crystal & symmetry & system & theory & remark & result & expt. \\
\hline
rhombohedral SnLu$_{2}$SrO$_{6}$ & #155 & - & PW91 & doubtful & directional harmonic mean hole mass ⟨1/m$_{h}$*⟩⁻¹ 0.767 m0 & - \\
TiGeSiO6 & P2 & -3% uniaxial strain along [010] & r²SCAN & - & a-axis lattice constant 5.340 Å; unit-cell parameter b 5.753 Å; length of lattice vector c 5.489 Å; density 2.726 g/cm³; nearest-neighbor distance averaged over all atoms 1.674 Å; minimum first-shell coordination distance d$_{min}$ of Si 1.612 Å & - \\
HfTi3Si3Ge & Pm & - & GGA-PBEsol & - & heat of formation -0.80 eV/atom & - \\
rocksalt AgF & #225 & - & GGA-PBEsol & - & atomic volume 14.6 A^3/atom & volume 14.89 Å³/atom (diffraction) \\
FeB-type HfSi & - & +1.2% biaxial strain parallel to (100) & GGA-PBEsol & - & D(E) averaged from about 0.2 eV below to about 0.2 eV above E$_{F}$ 0.219 states/eV per atom; strain energy 4.171 meV/atom; average in-plane stress (σ$_{xx}$ + σ$_{yy}$)/2 (tensile > 0) 3.400 GPa & - \\
tetragonal ordered HfSn$_{0.5}$Si$_{0.5}$O$_{4}$ & #119 & -1% biaxial strain parallel to (100) & HSE06@PBE & - & calculated band gap E$_{g}$ 5.20 eV & - \\
trigonal WPdS$_{3}$Se & #156 & 3 GPa & rev-vdW-DF2 & - & a-axis lattice constant 3.347 Å; length of lattice vector c 11.10 Å; density 7.176 g/cm³; nearest-neighbor distance averaged over all atoms 2.422 Å; minimum first-shell coordination distance d$_{min}$ of W 2.439 Å; largest W–ligand distance in the first coordination shell 2.441 Å & - \\
orthorhombic ordered Ti$_{0.25}$Zr$_{0.75}$O$_{2}$ & #21 & - & GGA-PBE & - & heat of formation -3.30 eV/atom & - \\
delta-V$_{2}$LiO$_{5}$ & - & - & LDA & - & a-axis lattice constant 3.562 Å; unit-cell parameter b 9.575 Å; length of lattice vector c 11.07 Å; density 3.322 g/cm³; nearest-neighbor distance averaged over all atoms 1.741 Å & a = 3.602, b = 9.905, c = 11.242 Å (diffraction, on the paper's own axes) \\
WSeTe & - & atomically thin sheet, biaxially strained in plane by -1% & r²SCAN+D3(BJ) & doubtful & E$_{vac}$ − E$_{CBM}$ 3.87 eV & - \\
h-BN & P63/mmc & -1.5% uniaxial strain along [1-100] & optB88-vdW & - & atomic volume 8.9 A^3/atom & unstrained BN (P63/mmc): volume 9.04 Å³/atom (diffraction) \\
monoclinic ZrMg$_{4}$SiO$_{8}$ & #12 & - & GGA-PBE & - & avg. NN distance at the Zr site (6 neighbors) 2.095 Å & - \\
GeSiO4 & Cc & -1% biaxial strain in the (100) plane & revTPSS & - & atomic volume 15.4 A^3/atom & - \\
orthorhombic ordered In$_{0.5}$Ga$_{0.5}$Se$_{0.25}$Te$_{0.75}$ & #42 & - & SevenNet-l3i5 (machine-learned potential) & - & atomic volume 30.7 A^3/atom & - \\
orthorhombic ordered Ta$_{0.5}$Nb$_{0.5}$As$_{0.5}$P$_{0.5}$ & #44 & +2.25% [001]/[010] shear strain & PET-OMat-S (machine-learned potential) & - & strain energy 2.948 meV/atom; τ 2.467 GPa & - \\
rhombohedral ordered AlAs$_{0.5}$Sb$_{0.5}$ & #160 & - & PET-OMAD-S (machine-learned potential) & without LO-TO splitting & highest Γ-point phonon frequency 350 1/cm & - \\
monoclinic Ga$_{3}$As$_{2}$Sb & #6 & in the Al$_{3}$As$_{2}$Sb lattice & GGA-PBE & - & nearest-neighbor distance averaged over all atoms 2.510 Å; avg. NN distance at the Ga site (4 neighbors) 2.554 Å & - \\
fcc Pt & - & - & GFN1-xTB (tight binding) & - & atomic volume 17.3 A^3/atom & volume 15.08 Å³/atom (diffraction) \\
L11 CoPt & R-3m & -3% uniaxial strain along [0001] & GGA-PBE & - & D(E) averaged from about 0.2 eV below to about 0.2 eV above E$_{F}$ 1.056 states/eV per atom; mean carrier speed at the Fermi energy 3.866 10⁵ m/s; degree of spin polarisation around E$_{F}$ -64.53 %; highest spin moment of any atom 1.874 μ_B & unstrained CoPt (CuAuI type, P4/mmm): ordered moment 1.6 μB (for Co, ordered) \\
MoO3 & Cmcm & - & AM05 & doubtful: it includes the strain energy of another functional's geometry & total energy with respect to the Pnma structure 17.38 meV/atom & - \\
orthorhombic CoFeB$_{2}$ & #26 & - & vdW-DF-cx & - & D(E) averaged from about 0.2 eV below to about 0.2 eV above E$_{F}$ 0.584 states/eV per atom; degree of spin polarisation around E$_{F}$ -61.29 %; highest spin moment of any atom 1.094 μ_B & - \\
L12 Ni$_{3}$Ge & #221 & - & GGA-PBE & - & mean carrier speed at the Fermi energy 1.566 10⁵ m/s & - \\
tetragonal ordered Mg$_{0.4}$Zn$_{0.6}$O & #119 & - & rigid-ion Morse (force field) & - & minimum optical phonon frequency ω$_{min}$ at the Γ point (imaginary modes negative) 92.64 1/cm & - \\
tetragonal CuKO & #139 & in the RbCuO lattice & PBEsol+U & doubtful & directional harmonic mean hole mass ⟨1/m$_{h}$*⟩⁻¹ 3.749 m0 & - \\
monoclinic InNaI$_{2}$O$_{6}$ & #7 & - & GGA-PBEsol & doubtful: the cell's symmetry or starting geometry may have kept it from a lower structure & heat of formation -0.74 eV/atom & - \\
orthorhombic Ga$_{2}$BAs$_{3}$ & #44 & -3% (010) biaxial strain, out-of-plane dimension fixed & MACE-MPA-0 (machine-learned potential) & without LO-TO splitting & highest Γ-point phonon frequency 419 1/cm & - \\
tetragonal MoO$_{2}$ & - & - & revPBE & - & D(E) averaged from about 0.2 eV below to about 0.2 eV above E$_{F}$ 0.259 states/eV per atom; degree of spin polarisation around E$_{F}$ 87.43 %; highest spin moment of any atom 1.171 μ_B & - \\
tetragonal MnO$_{2}$ & #141 & - & LDA & not the ground state & calculated band gap E$_{g}$ 0.00 eV & MnO2 (P42/mnm): band gap 0.26 eV (powder) \\
Mo3S4Se2 & - & sheet, +1% biaxial strain in its plane & LDA & - & calculated band gap E$_{g}$ 1.66 eV & - \\
tetragonal HfSiO$_{4}$ & #109 & - & r²SCAN & doubtful: the result may have an error that comes from the set-up or the analysis & electron effective mass m* 0.79 m0 & - \\
tetragonal In$_{2}$MnSr$_{2}$O$_{6}$ & #139 & - & r²SCAN & - & highest spin moment of any atom 3.830 μ_B & - \\
orthorhombic Zr$_{3}$Ge$_{3}$N$_{8}$ & #44 & - & HSE06@PBE & - & calculated min. direct gap 2.111 eV & - \\